Simulation summary

Compound	Space group	Case	Functional	Remark	Result	experiment
tetragonal RuSn2 intermetallic	No. 140	(100) biaxial strain, ε = -0.8%	HSE06	-	calculated band-gap energy 0.0 eV	-
2H-WS2	-	shear strain of +4.5% between the [0001] and [1-100] directions	GFN1-xTB (tight binding)	doubtful: it relaxed to a cell whose proportions differ from the given one's by over 8%	calculated direct gap Eg,dir 2.147 eV	unstrained WS2 (P63/mmc): smallest direct gap 1.97 eV (spectroscopic ellipsometry)
triclinic Nb4N4S3O	No. 1	-	LDA	-	cell volume per atom 13 Å³ per atom	-
Sn5SSe3Te	I4mm	-	vdW-DF-cx	-	ΔEf -0.5 eV atom⁻¹	-